DFT results

* MgTi11Si8 (P4/m, no. 83): PET-MAD-S 1.6 (machine-learned potential) formation energy -0.76 eV/atom
* TaC (F-43m): r²SCAN (remark: without LO-TO splitting) highest zone-center phonon 629 cm-1
* BGaAlSb3 (P3m1): PET-MAD-S 1.6 (machine-learned potential) bulk modulus 60 GPa
* InGaSe2 (R3m, no. 160), in the InGaS2 lattice: HSE06@PBE calculated band gap 1.29 eV
* FeSi-type osmium monosilicide: GW (G0W0 from PBE) calculated band gap 0.85 eV [expt.: band gap 0.34 eV (cubic FeSi type, 300 K)]
* Ni9Pt2Co (P4/mmm, no. 123): EAM (force field) shear modulus (Hill average) 73.06 GPa, Young's modulus (Hill average) 195.3 GPa, elastic constant C11 256.0 GPa, elastic constant C12 173.4 GPa, elastic constant C13 172.6 GPa, elastic constant C33 248.1 GPa
* CdHgBr4 (P-4m2): GW (G0W0 from PBE) calculated smallest direct gap 3.074 eV
* ZnCd3O4 (P-43m), +1% biaxial strain in the (001) plane: GGA-PBE density 6.203 g/cm³, mean distance to the nearest neighbour 2.091 Å, shortest distance from O to its first shell of neighbours 2.014 Å, longest distance from O to its first shell of neighbours 2.221 Å, strain normal to the (001) plane -1.675 %
* Sn2Zn3O5 (R3m, no. 160): SevenNet-0 (machine-learned potential) (remark: without LO-TO splitting) highest zone-center phonon 500 cm-1
* Mo6PtAl (Pm-3, no. 200), uniaxially strained by +2% along [001]: SevenNet-0 (machine-learned potential) energy relative to the unstrained cell 6.995 meV/atom, uniaxial stress, positive in tension 7.085 GPa
* V2S3Te (P3m1, no. 156): PBE+D3(BJ) magnetic moment 0.25 μB/atom
* TiSe2 (titanium(IV) selenide), 2D form: PET-OMat-S (machine-learned potential) formation energy -1.11 eV/atom
* WC-type niobium(III) nitride, in the WN lattice: GGA-PBE density of states within about 0.2 eV of the Fermi level 0.095 states/eV per atom, shear modulus (Hill average) 247.1 GPa, Young's modulus (Hill average) 611.3 GPa, elastic constant C11 698.6 GPa, elastic constant C12 269.2 GPa, elastic constant C13 182.2 GPa [expt.: unstrained NbN (phase not stated): shear modulus 156 GPa (isotropic average); unstrained NbN (ε, hexagonal, P63/mmc): Young's modulus 483.4 GPa]
* ScTiN2 (P3m1): PW91 calculated band gap 0.00 eV
* LiMnF3 (R-3, no. 148), (11-20) plane strained biaxially by -1.5%: B3LYP calculated band gap 5.75 eV
* HfPtSSe3, 2D form, +3% in-plane biaxial strain: HSE06@PBE calculated band gap 1.42 eV
* Fe2CoPd (P4/mmm, no. 123): EAM (force field) (remark: without LO-TO splitting) highest zone-center phonon 258 cm-1
* Mg2Cu (P6_222, no. 180), uniaxially strained by +1% along [1-100]: GGA-PBEsol volume 17.7 Å³/atom [expt.: unstrained Mg2Cu (Fddd): volume 18.22 Å³/atom (diffraction)]
* Ag2TaNbO6 (R3, no. 146): GGA-PBEsol volume 12.0 Å³/atom
* HfTiV2O8 (Pm, no. 6), (010) plane strained biaxially by +0.8%: GGA-PBEsol longest distance from O to its first shell of neighbours 2.090 Å
* S (elemental sulfur) (P3_121, no. 152): GGA-PBE (remark: doubtful) lattice constant a 5.172 Å
* Pb2HfNbO6 (I4mm), at 5 GPa: r²SCAN density of states within about 0.2 eV of the Fermi level 0.423 states/eV per atom
* ScGa2In3N6 (C2/m, no. 12), uniaxially strained by +3% along [001]: GGA-PBEsol hole mass (harmonic mean over directions) 0.619 m_e, energy relative to the unstrained cell 8.681 meV/atom, uniaxial stress, positive in tension 8.098 GPa
* TiVMoN3 (P3m1, no. 156): LDA density of states within about 0.2 eV of the Fermi level 0.533 states/eV per atom
* W3MoTe8 (Pmm2), +3% biaxial strain in the (010) plane, other dimensions held: rev-vdW-DF2 hole mass (harmonic mean over directions) 1.174 m_e, energy relative to the unstrained cell 21.03 meV/atom, mean in-plane stress, positive in tension 4.215 GPa
* LaScO3 (lanthanum scandium oxide) (P3m1, no. 156): MACE-MPA-0 (machine-learned potential) (remark: doubtful: the cell is unstable against strain in DFT) elastic constant C11 152.1 GPa, elastic constant C12 132.7 GPa, elastic constant C13 61.96 GPa, elastic constant C33 117.4 GPa, elastic constant C44 45.22 GPa
* 27R-SiC (R3m), +1.2% biaxial strain in the (0001) plane: MACE-MPA-0 (machine-learned potential) volume 10.8 Å³/atom [expt.: unstrained SiC (27-layer polytype, R3m): volume 10.34 Å³/atom (diffraction)]
* CaCeCoO4 (Aem2): MACE-MPA-0 (machine-learned potential) lowest optical phonon at the zone centre (negative if imaginary) -100.5 cm⁻¹
* CdBr2, sheet, +1.5% biaxial strain in its plane: GGA-PBE ionization potential 7.36 eV
* ZnGeN2 (P3m1), +1.6% biaxial strain in the (10-10) plane: revPBE+D3(BJ) (remark: doubtful: the gap is so narrow that the bands may be crossed or inverted) calculated smallest direct gap 0.034 eV [expt.: unstrained ZnGeN2 (Pna21): band gap 3.3 eV (approximate value)]
* VFeNiSi (I-4m2, no. 119), P = 4 GPa: GGA-PBE lattice constant a 4.059 Å, lattice constant c 5.479 Å, density 7.121 g/cm³, mean distance to the nearest neighbour 2.449 Å, shortest distance from V to its first shell of neighbours 2.449 Å, longest distance from V to its first shell of neighbours 2.870 Å
* GdNiBi (F-43m): r²SCAN magnetic moment 2.33 μB/atom